First-principles data

| Crystal | Symmetry | Case | Theory | Bulk modulus B_0 [GPa] | measured |
|---|---|---|---|---|---|
| Ag2HgGeTe4 | I-4 | - | DFT-r2SCAN | 43 | - |
| Ba2SiTe2Se2 | P21/m | - | r2SCAN+rVV10 | 30 | - |
| Cu₂CdSn₃S₈ | #166 | - | r2SCAN+rVV10 | 57 | - |
| La₆Rh₃Pd | #11 | - | DFT-PBEsol | 50 | - |
| Cr₃C₂ | #63 | no spin | DFT-r2SCAN | 327 | Cr3C2 (Pnma): bulk modulus = 319 GPa (polycrystal, ultrasonic interferometry) |
| Sc₃SbSe₂ | #15 | - | r2SCAN+rVV10 | 82 | - |
| La₃Ta₂P₂N₄ | #139 | - | DFT-r2SCAN | 137 | - |
| TiTa₅C₄ | #12 | - | DFT-r2SCAN | 264 | - |
| NaIrO₃ | #63 | - | DFT-r2SCAN | 112 | - |
| AuGeSe | #60 | - | r2SCAN+D4 | 50 | - |
| PtGe₆₄ | #166 | - | r2SCAN+rVV10 | 73 | - |
| CaSnSe₂ | #123 | - | DFT-r2SCAN | 53 | - |
| hexagonal CsMnF3 | P63/mmc | - | r2SCAN+U | 56 | - |
| LaAuSb₂ | #129 | - | DFT-r2SCAN | 70 | - |
| Sc₂Hf₃N₄ | #164 | - | DFT-r2SCAN | 184 | - |
| HfZr₂C₃ | #164 | - | r2SCAN+rVV10 | 239 | - |
| MgGeTeO₆ | #102 | - | DFT-r2SCAN | 198 | - |
| SnTe5 | P-3m1 | - | r2SCAN+rVV10 | 27 | - |
| Hf₃N₄ | #63 | - | DFT-r2SCAN | 250 | Hf3N4 (cubic (c-Hf3N4), I-43d): bulk modulus = 227 GPa |
| ZrMoN₂ | #194 | - | DFT-r2SCAN | 289 | - |
| La2Y3Ru2 | C2/m | - | DFT-r2SCAN | 47 | - |
| CaPb(BO₃)₂ | #148 | - | DFT-r2SCAN | 114 | - |
| BaZn(SeO3)2 | P21/c | - | r2SCAN+rVV10 | 36 | - |
| LaZn₃Ge | #63 | - | DFT-r2SCAN | 82 | - |
| In₃Te₄ | #166 | - | r2SCAN+rVV10 | 26 | - |
| PrAuZn | #62 | - | r2SCAN+rVV10 | 85 | - |
| Hf₃AuN | #63 | - | DFT-r2SCAN | 184 | - |
| ScZr₃Sb₂ | #129 | - | DFT-r2SCAN | 98 | - |
| In(SH)S | #31 | - | r2SCAN+rVV10 | 58 | - |
| Li₂ZnGe₃ | #156 | - | DFT-r2SCAN | 59 | - |
| W₃Al₂Si₄ | #5 | - | DFT-r2SCAN | 215 | - |
| O3-KCrS₂ | - | - | r2SCAN+rVV10 | 64 | - |